C14 Al₂Hf (P6₃/mmc, #194) / PBE / DOS near E_F (about ±0.4 eV) 0.351 states/eV per atom
hexagonal Pb₂W (P6₂22, #180) / PET-MAD-S 1.6 (machine-learned potential) / V/N 22.2 Å^3/atom
monoclinic AlBGaInSb₄ (Cm, #8), (010)-oriented surface, slab thickness = 6.4 Å / PET-MAD-S 1.6 (machine-learned potential) / specific surface energy 0.47 J m-2
YSc2In2N5 (Imm2), C substituting for N (site 1 of 5), 1 in 15 / r2SCAN+D3(BJ)-ATM (remark: doubtful: it includes the strain energy of another functional's geometry) / energy of substitution 3.80 eV
SrCu2O3 (Cmmm), N substituting for O (3-fold site), 8.33% N / PBEsol / DOS near E_F (about ±0.4 eV) 0.342 states/eV per atom
FeMo2 (P-3m1), (11-20) surface, 4.3 Å film / PW91 / DOS near E_F (about ±0.2 eV) 1.209 states/eV per atom / spin polarization near the Fermi level -8.49 % / largest on-site spin moment 2.467 Bohr magnetons
orthorhombic Cs₂Te (Pnma, #62) / PBE0@PBE / calculated minimum direct band gap 3.371 eV [experiment: band gap 3.3 eV]
monoclinic ordered Ge₀.₂Si₀.₈ (C2/m, #12), (100)-oriented surface, H-terminated 11.3 Å slab / LDA / E_vac − E_CBM 3.66 eV
BaSr3S4 (Pm-3m) / PBE / conduction-band effective mass 0.42 m₀
tetragonal ordered Sn₀.₅Si₀.₅O₂ (I-4, #82), (100)-oriented surface, slab thickness = 8.0 Å / HSE06 / calculated band gap E_g 4.74 eV
monoclinic KNa₅O₈Sb₂ (P2, #3) / PBEsol (remark: doubtful) / hole eff. mass (directional harmonic avg.) 3.613 m₀
trigonal LaO₃Y (P3m1, #156), neutral Y_La, 30-atom supercell, referenced to the pure elements / PBE / formation enthalpy -0.34 eV
rhombohedral ordered CdS₀.₈Se₀.₂ (R3m, #160), neutral Oᵢ, 30-atom supercell, referenced to the pure elements / PBE / formation enthalpy 0.12 eV
trigonal PtSeTe (P3m1, #156), (11-20)-oriented surface, slab thickness = 3.9 Å / PBEsol / E_vac − E_CBM 4.06 eV
trigonal AlBNP (P3m1, #156), (11-20)-oriented surface, slab thickness = 6.3 Å / HSE06@PBE / E_vac − E_CBM 2.98 eV
hexagonal ordered W₀.₅Mo₀.₅S₂ (P-6m2, #187), with +2.25% equibiaxial strain applied parallel to (0001) / PBE+D3(BJ) / a 3.223 Å / c lattice constant 12.03 Å
rock-salt SnTe / SevenNet-l3i5 (machine-learned potential) / V/N 33.0 Å^3/atom [experiment: volume 31.55 Å³/atom (diffraction)]
trigonal ordered Hf₀.₅Zr₀.₅Se₂ (P-3m1, #164), neutral v_Se (next to 3 Hf), supercell of 24 atoms / LDA (remark: doubtful: the moment doesn't fit the electron count, so bands are partly filled on this k-mesh) / total magnetic moment per cell 0.648 Bohr magnetons / largest on-site spin moment 0.087 Bohr magnetons
tetragonal B₄C₄SrZr (P4/m, #83) / PBEsol / a 5.350 Å / c lattice constant 3.492 Å
ilmenite-type O₃TiZn (R-3, #148) / r2SCAN / V/N 10.4 Å^3/atom
Al2SiO5 (Pnnm) / revTPSS / calculated maximum bandgap in the neighbourhood of the Fermi energy 5.027 eV / calculated gap between the highest occupied and lowest unoccupied levels 5.027 eV [experiment: band gap 9.2 eV (andalusite, 300 K, normal-incidence specular reflectance)]
rock-salt SnSe (Fm-3m), In substituting for Sn, 1 in 16 / PBE / energy of substitution 0.14 eV
tetragonal MgO₄Ti₂ (I4₁/amd, #141), neutral v_Mg, 28-atom supercell, referenced to the pure elements / PET-OMAD-S (machine-learned potential) / formation enthalpy 1.64 eV
orthorhombic ordered Ge₀.₈₇₅Si₀.₁₂₅ (Pmm2, #25), neutral v_Si, Si-rich limit, 32-atom supercell under +3% (100) biaxial strain ({110} of the parent cubic lattice) / PET-OMAD-S (machine-learned potential) / formation enthalpy 2.46 eV
orthorhombic MgO₃Sn₂ (Cmme, #67), nanosheet, N = 2 layers / r2SCAN+D3(BJ) / calculated band gap E_g 0.62 eV
Cd4S2SeTe (Cm) / PET-OMat-S+D3(BJ) (machine-learned potential) / formation energy per atom -0.54 eV atom⁻¹
orthorhombic ordered Hf₀.₅Ti₀.₅Si (Pmn2₁, #31), (100)-oriented surface, slab thickness = 3.7 Å / rSCAN / DOS near E_F (about ±0.2 eV) 0.587 states/eV per atom
In5GaSe3Te2S, sheet / PBEsol (remark: doubtful) / E_vac − E_CBM 3.99 eV
orthorhombic Al₂As₂In₃Sb₃ (Imm2, #44), (100)-oriented surface, slab thickness = 8.9 Å / PBE / specific surface energy 0.43 J m-2
hexagonal CrGe₃La (P6₃/mmc, #194) / PBE / DOS near E_F (about ±0.4 eV) 0.398 states/eV per atom / spin polarization near the Fermi level -15.86 % / largest on-site spin moment 1.473 Bohr magnetons [experiment: ordered moment 1.22 μB (for Cr, by neutron diffraction)]
PbSnSSe (R3m) / PBEsol / formation energy per atom -0.52 eV atom⁻¹
tetragonal Co₂S₄Zn (I4₁/amd, #141) / HSE06 / calculated maximum bandgap in the neighbourhood of the Fermi energy 1.684 eV / calculated gap between the highest occupied and lowest unoccupied levels 1.684 eV